formula	space group	system	method	remark	result	expt.
InGa4P4Sb	Imm2	+1% biaxial strain in the (001) plane	DFT-HSE06	-	lattice constant a 4.029 Å; lattice constant b 20.42 Å; lattice constant c 5.592 Å; density 4.614 g/cm³; mean distance to the nearest neighbour 2.420 Å; shortest distance from Sb to its first shell of neighbours 2.634 Å	-
CaCu2Sn2	P4/nmm	-	DFT-r2SCAN	-	formation energy -0.31 eV/atom	-
Ba2Mg2SiGe	Pmc21	-	B3LYP	-	theoretical band gap 0.86 eV	-
MoPtSe3Te	Cm	-	SCAN+rVV10	-	formation energy -0.27 eV/atom	-
FeSi-type CrGe	-	+1.5% uniaxial deformation along [111]	N12	-	net magnetic moment 0.35 μB/atom	-
Pd3Si4	C2/m	-	SevenNet-0 (machine-learned potential)	-	shear modulus (Hill average) 24.01 GPa; Young's modulus (Hill average) 68.02 GPa; Poisson's ratio (Hill average) 0.416; longitudinal speed of sound in a polycrystal 5.152 km/s; transverse speed of sound in a polycrystal 1.948 km/s; elastic Debye temperature 260.2 K	-
TiZnGa2	P4/mmm	-	DFT-PBEsol	-	elastic Debye temperature 436.9 K	-
CdPtSn	F-43m	-	DFT-PBEsol	-	lowest optical phonon at the zone centre (negative if imaginary) 135.6 cm⁻¹	-
InN	P42/mnm	-	GFN1-xTB (tight binding)	-	bulk modulus 67 GPa	InN (wurtzite, P63mc): bulk modulus 126 GPa
MgCu4P2	R-3m	+2% uniaxial strain along [11-20], other dimensions held	SevenNet-0 (machine-learned potential)	-	energy relative to the unstrained cell 2.934 meV/atom; uniaxial stress, positive in tension 3.316 GPa	-
Pt3Cu3Ga2	Pmmm	-	DFT-PBEsol	-	bulk modulus 201 GPa	-
MoNi3	Pmmn	+2.4% (001) biaxial strain	MACE-MPA-0 (machine-learned potential)	-	volume 12.3 Å³/atom	unstrained MoNi3 (Pmmn): volume 11.90 Å³/atom (diffraction)
ordered CdS0.4Se0.6	I4/mmm	-1.2% uniaxial deformation along [001]	DFT-r2SCAN	-	volume 21.9 Å³/atom	-
TiOBr	Pmmn	-	DFT (LDA)	-	volume 16.9 Å³/atom	volume 18.77 Å³/atom (diffraction)
Pt5LiAg2	I4/mmm	+3% (001) biaxial strain	DFT-r2SCAN	-	volume 15.6 Å³/atom	-
WSSe	P3m1	+1.5% (0001) biaxial strain	GFN1-xTB (tight binding)	doubtful: it relaxed to a cell whose proportions differ from the given one's by over 8%	hole mass (harmonic mean over directions) 0.707 m_e; energy relative to the unstrained cell 5.438 meV/atom; mean in-plane stress, positive in tension 3.185 GPa	-
stannite-type Cu2MnSnS4	-	-	DFT-PBEsol	-	net magnetic moment 0.60 μB/atom	saturation moment per atom 0.5875 μB (in a saturating field, 1.4 K, vibrating-sample magnetometry)
Nb12WO33	C2	-1% biaxial strain in the (100) plane	DFT-r2SCAN	-	volume 13.8 Å³/atom	-
Cd3Zn4SSe6	Cm	-	Stillinger-Weber (force field)	-	volume 24.3 Å³/atom	-
Cs2KTiF6	Fm-3m	-1.5% (111) biaxial strain	DFT-PBEsol	-	spin polarisation near the Fermi level 100 %; largest spin moment on one atom 0.798 μB; mean in-plane stress, positive in tension -0.716 GPa	-
Pb2CdSnSe4	R-3m	-	DFT-HSE06	-	theoretical band gap 0.60 eV	-
GaB2As3	P63mc	+1% (0001) biaxial strain	DFT-r2SCAN	-	strain normal to the (0001) plane -0.206 %	-
La2Cu2CSi2	C2/m	-	BEEF-vdW	doubtful: it includes the strain energy of another functional's geometry	formation energy -0.30 eV/atom	-
CuAu-type CuInS2	-	-1.6% (001) biaxial strain	r2SCAN+D3(BJ)	-	energy relative to the unstrained cell 2.982 meV/atom; mean in-plane stress, positive in tension -1.319 GPa	-